EAM (force field) gives Fe3CoPt8 in P2/m (remark: not the ground state) a bulk modulus of 258 GPa.
GGA-PBEsol gives NiIn3 in P4/mmm (remark: doubtful: it includes the strain energy of another functional's geometry) a formation energy of 0.00 eV/atom.
PBE+U predicts that MnNaF5 in No. 15 has a net magnetic moment of 0.43 μB/atom.
PET-OMAD-S+D3(BJ) (machine-learned potential) gives AuAlCl4 in C2/m a volume of 21.3 Å³/atom.
SevenNet-l3i5 (machine-learned potential) predicts that Ag4PdNiSn2 in Pm has a formation energy of -0.09 eV/atom.
GGA-PBEsol gives MgH4O2Cl2 in No. 12 a computed band gap of 5.20 eV.
PBE+D3(BJ) predicts that antimony sulfobromide (SbSBr) in No. 62 has a static dielectric constant of 47.6.
GW (G₀W₀@PBE) gives AlGaN2 in No. 8 a computed smallest direct gap of 3.976 eV.
r²SCAN gives Cr3Li2TeO8 in No. 186 a net magnetic moment of 0.57 μB/atom.
PBE+D4 predicts that Al4TeSe2S in P3m1 (+1.5% shear strain between [1-100] and [0001]) has a computed smallest direct gap of 1.202 eV.
r²SCAN predicts that AlIn2As3 in No. 156 has a volume of 26.5 Å³/atom.
GGA-PBE predicts that Al7P4As3 in R3m (R3m order with 29% unlike pairs) has an energy relative to the R3m order with 43% unlike pairs of -0.052 meV/atom.
MACE-MPA-0 (machine-learned potential) predicts that Ti2WV2C5 in No. 166 has a lowest optical phonon at the zone centre (negative if imaginary) of 88.11 cm⁻¹.
GGA-PBEsol predicts that LuAlO3 in R3c (remark: doubtful) has a hole mass (harmonic mean over directions) of 0.895 m_e.
LAK predicts that TiHfPbSrO6 in No. 82 (+2% biaxial strain in the (100) plane) has a mean electron effective mass of 1.08 m_e.
GGA-PBE predicts that cesium hexachlorogermanate (Cs2GeCl6) in No. 225 (-0.75% biaxial strain in the (001) plane) has a volume of 31.8 Å³/atom. In experiments on unstrained Cs2GeCl6 (Fm-3m), the volume is 29.56 Å³/atom (diffraction).